{"formula": "InAlPSb", "sg": "R3m", "case": "(0001)-plane biaxial strain: +4.5%", "xc": "DFT (r2SCAN)", "remark": "doubtful", "N(E) within ~0.2 eV of EF [states/eV per atom]": 0.029}
{"formula": "ZrHfO₄", "sg": "I4₁/a", "xc": "DFT (LDA)", "average electron effective mass [m0]": 0.77}
{"formula": "trigonal selenium", "sg": "P3₁21", "xc": "DFT (PBE)", "remark": "doubtful", "longitudinal sound velocity vl (polycrystalline) [km s⁻¹]": 2.112, "shear sound speed (polycrystalline) [km s⁻¹]": 1.260, "Debye temperature (elastic) [K]": 135.2, "observed": "longitudinal speed of sound 3350 m/s (293 K), Debye temperature 153 K; Se (amorphous): transverse speed of sound 0.96 km/s (290 K)"}
{"formula": "PbZnSe₂", "sg": "P-6m2", "case": "at p = 0.5 GPa", "xc": "DFT (LDA)", "remark": "doubtful: the gap is so narrow that the bands may be crossed or inverted", "calculated bandgap [eV]": 0.10}
{"formula": "rock-salt aluminum nitride", "case": "uniaxial strain ε = +2% along [111]", "xc": "DFT (PBEsol)", "V/N [Å3/atom]": 8.5, "observed": "unstrained AlN (P63mc): volume 10.43 Å³/atom (diffraction)"}
{"formula": "rock-salt strontium oxide", "xc": "PBE+D4", "E_f [eV/atom]": -2.81, "observed": "formation enthalpy -592 kJ/mol, or -3.07 eV/atom (298 K)"}
{"formula": "Ba₂SrTi₃O₉", "sg": "Amm2", "case": "(001)-plane biaxial strain: -1%", "xc": "DFT (PBEsol)", "V/N [Å3/atom]": 12.2}
{"formula": "Fe5Co3Pt2", "sg": "P4/mmm", "case": "-3% biaxial strain in the (001) plane", "xc": "DFT (PBEsol)", "N(E) within ~0.2 eV of EF [states/eV per atom]": 0.830, "DOS spin polarization near EF [%]": -53.03, "maximum local spin moment [μB]": 2.790, "half-trace of the in-plane stress tensor (compression negative) [GPa]": -6.110}
{"formula": "Pb₂ZrRuO₆", "sg": "P4/mmm", "xc": "hybrid DFT (HSE06)", "maximum local spin moment [μB]": 1.188}
{"formula": "SmNi₁₀Si₂", "sg": "P4/nmm", "xc": "DFT (PBE)", "E_f [eV/atom]": -0.42}
{"formula": "MgCdTe₂", "sg": "P-4m2", "xc": "PET-OMAD-S (machine-learned potential)", "V/N [Å3/atom]": 33.8}
{"formula": "TiVSnS₆", "case": "two-dimensional crystal, in-plane εxx = εyy = +1%", "xc": "DFT (r2SCAN)", "N(E) within ~0.2 eV of EF [states/eV per atom]": 0.243, "DOS spin polarization near EF [%]": 89.32, "maximum local spin moment [μB]": 0.946}